DFT results

CInZr<sub>2</sub> MAX phase (space group P6<sub>3</sub>/mmc) | revPBE | lattice constant a 3.381 Å | lattice constant c 15.193 Å; vs experiment: a = 3.34, c = 14.91 Å (MAX phase)
Mg<sub>3</sub>N<sub>4</sub>SiSr (space group I4<sub>1</sub>/a) | HSE06+D3 | lattice constant a 11.351 Å | lattice constant c 13.384 Å; vs experiment: a = 11.495, c = 13.512 Å (293 K, diffraction)
InPS<sub>4</sub> (space group I-4) | DFT (PBEsol) | lattice constant a 5.658 Å | lattice constant c 8.974 Å; vs experiment: a = 5.59 Å (tetragonal)
intermetallic GdAl<sub>2</sub> (space group Fd-3m) | BLYP | lattice constant a 8.016 Å; vs experiment: a = 7.9 Å (powder)
intermetallic MoPt (space group Pmma) | LAK | lattice constant a 4.521 Å | lattice constant b 2.760 Å | lattice constant c 5.010 Å; vs experiment: a = 4.475, b = 2.729, c = 4.914 Å (on the paper's own axes)
portlandite (CaH<sub>2</sub>O<sub>2</sub>) | vdW-DF2 | lattice constant a 3.645 Å | lattice constant c 5.002 Å; vs experiment: a = 3.596, c = 4.928 Å (diffraction)
Ba2ZrS4 (space group I4/mmm) | LAK | lattice constant a 5.022 Å | lattice constant c 15.969 Å; vs experiment: a = 4.854, c = 15.911 Å (single crystal, 100 K, single-crystal X-ray diffraction)
β-GaN | DFT (PBEsol) | lattice constant a 4.498 Å; vs experiment: a = 4.52 Å (β)
YAlO3 (space group Pnma) | r2SCAN meta-GGA | lattice constant a 5.326 Å | lattice constant b 7.378 Å | lattice constant c 5.180 Å; vs experiment: a = 3.68 Å (perovskite, pseudocubic one-formula cell, on the paper's own axes)
galaxite (Al<sub>2</sub>MnO<sub>4</sub>) | HSE06+D3 (remark: D3 may have made this false) | lattice constant a 8.128 Å; vs experiment: a = 8.225 Å (spinel, 6% Mn on B site, X-ray diffraction)
Ba<sub>3</sub>GeS<sub>5</sub> (space group Pnma) | optB86b-vdW | lattice constant a 11.947 Å | lattice constant b 9.558 Å | lattice constant c 8.578 Å; vs experiment: a = 12.053, b = 9.55, c = 8.598 Å (296 K, diffraction, on the paper's own axes)
L21 CuRh<sub>2</sub>Sn | r2SCAN meta-GGA | lattice constant a 6.156 Å; vs experiment: a = 6.146 Å (diffraction)
intermetallic CePt (space group Cmcm) | HSEsol | lattice constant a 3.887 Å | lattice constant b 10.820 Å | lattice constant c 4.529 Å; vs experiment: a = 3.884, b = 10.845, c = 4.516 Å (diffraction, on the paper's own axes)
sodium iron oxide (NaFeO<sub>2</sub>) (space group Pna2<sub>1</sub>) | optB88-vdW | lattice constant a 5.679 Å | lattice constant b 7.029 Å | lattice constant c 5.410 Å; vs experiment: a = 5.672, b = 7.136, c = 5.377 Å (diffraction, on the paper's own axes)
Ag<sub>2</sub>RbS<sub>4</sub>Sb (space group P3<sub>2</sub>21) | r²SCANh | lattice constant a 6.669 Å | lattice constant c 16.754 Å; vs experiment: a = 6.63, c = 16.7 Å (crystal structure determination)
defect chalcopyrite CdIn<sub>2</sub>Te<sub>4</sub> | DFT (PBE) | lattice constant a 6.407 Å | lattice constant c 12.701 Å; vs experiment: a = 6.205, c = 12.401 Å (X-ray diffraction)